Simulation summary

Formula & Space group & Method & Remark & Calculated band gap [eV] & experiment \\
\hline
Mo4Be3B5 & P63/mmc & LDA & - & 0.00 & - \\
SrNb2O6 & P-31m & HSE & - & 5.30 & SrNb2O6 (P21/c): band gap = 4.18 eV (powder, UV-vis diffuse reflectance absorption edge) \\
MgAg₃Na₂Te₄ & P-3m1, trigonal & r²SCAN & - & 0.00 & - \\
Sr₇NaO₇F & P2₁3, cubic & GGA-PBEsol & - & 3.63 & - \\
Nd₃NaSiS₇ & P6₃, hexagonal & DD-r2SCANH & 4f levels left out & 3.24 & - \\
CaPb2MgTe2O12 & I41md & HSE & - & 1.84 & - \\
In₈Lu₉CsSe₁₈ & C2/m, monoclinic & r²SCAN & - & 0.99 & - \\
AgThPO & R-3m, rhombohedral & DD-r2SCANH with spin-orbit coupling & - & 1.78 & - \\
TiP2O7 & P-1 & r2SCAN+rVV10 & - & 3.42 & - \\
Sc2Hf2C3Cl2 & P-3m1 & r²SCAN & - & 0.00 & - \\
Sn₂O₃ & R-3, rhombohedral & HSE & - & 3.54 & - \\
Zn3BeTe4 & P-43m & DD-r2SCANH with spin-orbit coupling & - & 2.74 & - \\